spinel ZnFe2O4 / RPBE / volume: 11.3 Å³/atom; vs lab value: volume = 10.74 Å³/atom (diffraction)
skutterudite IrAs3 / PBE0 / volume: 19.0 Å³/atom; vs lab value: volume = 18.97 Å³/atom (diffraction)
B1 SrS, r2SCAN+rVV10 optimized structure / DD-r2SCANH with spin-orbit coupling / calculated least direct gap: 4.77 eV; vs lab value: smallest direct gap = 4.83 eV (NaCl structure, 2 K, at X)
tetragonal EuVO4 in I41/amd / r²SCAN / volume: 13.9 Å³/atom
CsCl-type RhAl / PET-OMATPES (a learned potential that was trained on r2SCAN), at its own relaxed structure and not DFT's / formation energy: -1.17 eV/atom; vs lab value: formation enthalpy = -212.7 kJ/mol (powder, direct synthesis calorimetry)
α-TiPt / vdW-DF3-opt2 / formation energy: -0.94 eV/atom
Cr2AlC MAX phase / vdW-DF3-opt2 / elastic constant C33: 358 GPa / elastic constant C44: 138 GPa / elastic constant C66: 143 GPa
hexagonal YCo3B2 in P6/mmm / MS2 (remark: in its own antiferromagnetic order) / net magnetic moment: 0.00 μB/atom